DFT results

MgAl2S4 (magnesium thioaluminate) (R-3m) | the RPA on parting layers (on PBEsol's orbitals, with r2SCAN+rVV10's spacing and relaxation) | RPA exfoliation energy 11.8 meV/Å²
clinopyroxene CaZnGe2O6 (C2/c) | a hybrid's calculation of manganese's light (HSE06 ΔSCF on r2SCAN+U's structure, scaled to measurement) | photon energy of Mn(II) emission 1.873 eV
KNa2Sb (Fm-3m), (111) facet | r2SCAN+rVV10 | surface energy per unit area 0.40 J m-2
MnPd6Bi (P4/mmm) | r²SCAN | V/N 16.1 Å³ per atom
In31TiO32 (I4mm) | r²SCAN | total magnetic moment per atom 0.00 μB/atom
CoCd3In8Sn4As16 (I-4m2) | r2SCAN+rVV10 | total magnetic moment per atom 0.00 μB/atom
Zn24InGa23O24N24 (Cm) | r²SCAN | volumetric mass density 5.89 g cm⁻³ | E_compound − E_competing phases 77 meV atom⁻¹ | cohesive energy 4.05 eV atom⁻¹
CaZrO3 (calcium zirconate) (R3c) | HSE06 | computed smallest direct gap 6.18 eV
Pd3P2S8 (palladium thiophosphate) (P-3m1) | HSE06+D3 | computed bandgap 2.60 eV; vs lab value: band gap = 2.0 eV (trigonal layered kagome, single crystal, optical transmittance)
Hf4N5 (I4/m), (001) facet | LDA | surface energy per unit area 1.54 J m-2
MgMo2O4 (Fd-3m) | r2SCAN+U | V/N 12.1 Å³ per atom
Ti5NbC3 (C2/m) | r²SCAN | formation enthalpy -0.70 eV atom⁻¹